With PBEsol, we obtain for a neutral sulfur vacancy (next to 1 Cu and 3 Mn) in cubic CuMn₅S₈ [F4̄3m] (28-atom cell) a D(E) averaged from about 0.4 eV below to about 0.4 eV above E_F of 0.595 states/eV per atom, a DOS spin polarization near E_F of -29.48 %, a net spin magnetic moment per cell of 12.7 μB and a largest atomic spin magnetic moment of 3.111 μB.

With r²SCAN, we obtain for LuFe4Ge2 [P42/mnm] a D(E) averaged from about 0.4 eV below to about 0.4 eV above E_F of 0.683 states/eV per atom, a DOS spin polarization near E_F of -23.30 % and a largest atomic spin magnetic moment of 2.364 μB. Experiment gives it an ordered moment of 0.44 μB (for Fe, in the low-temperature orthorhombic phase, by neutron diffraction).

Calculations on a neutral Cr-on-Co antisite in Mg2CrCo3S8 [R-3m] (28-atom cell) with HSE06 (remark: not the ground state) yield a calculated widest DOS gap near the Fermi level E_F of 1.843 eV, a calculated HOMO-LUMO gap of 1.843 eV, a net spin magnetic moment per cell of 9 μB and a largest atomic spin magnetic moment of 2.922 μB.

With HSE06, we obtain for a neutral arsenic antisite on the tellurium site in monoclinic AsIrTe [P2₁/c] (24-atom cell, from the pure elements) (remark: doubtful: it includes the strain energy of another functional's geometry) a formation energy E_f of 0.70 eV.

With HISS, we obtain for monoclinic CaN₄Sr [C2] a D(E) averaged from about 0.4 eV below to about 0.4 eV above E_F of 0.324 states/eV per atom.

Calculations on hexagonal SnTe₈Zr₃ [P6₃mc] with MS-B86bl yield a D(E) averaged from about 0.4 eV below to about 0.4 eV above E_F of 0.392 states/eV per atom.

With r²SCAN, we obtain for a neutral fluorine vacancy in tetragonal CrF₄Sr [I4/mcm] (24-atom cell) a net spin magnetic moment per cell of 17 μB and a largest atomic spin magnetic moment of 3.502 μB.

Calculations on Zn substituting for Si (site 1 of 2) in FeSi2 [Cmce] (1 in 16) with optB88-vdW (remark: doubtful: the moment doesn't fit the electron count, so bands are partly filled on this k-mesh) yield a net spin magnetic moment per cell of 1.046 μB and a largest atomic spin magnetic moment of 0.611 μB.

With PBEsol, we obtain for the rhombohedral Cu₂PtRh(112̄0) surface [R3m] (8.0 Å film) (remark: doubtful) a D(E) averaged from about 0.2 eV below to about 0.2 eV above E_F of 1.270 states/eV per atom.

Calculations on Nb4N5 [I4/m] with r²SCAN yield a formation enthalpy of -1.28 eV/atom.

Calculations on a neutral carbon antisite on the boron site in rhombohedral B₂CLa [R3̄m] (48-atom cell, from the pure elements) with r²SCAN+SOC (remark: doubtful: it includes the strain energy of another functional's geometry) yield a formation energy E_f of 0.74 eV.

Calculations on the tetragonal Na₂O₄RbSb(100) surface [I4̄2m] (14.9 Å film) with r²SCAN yield an electron affinity χ of 3.61 eV.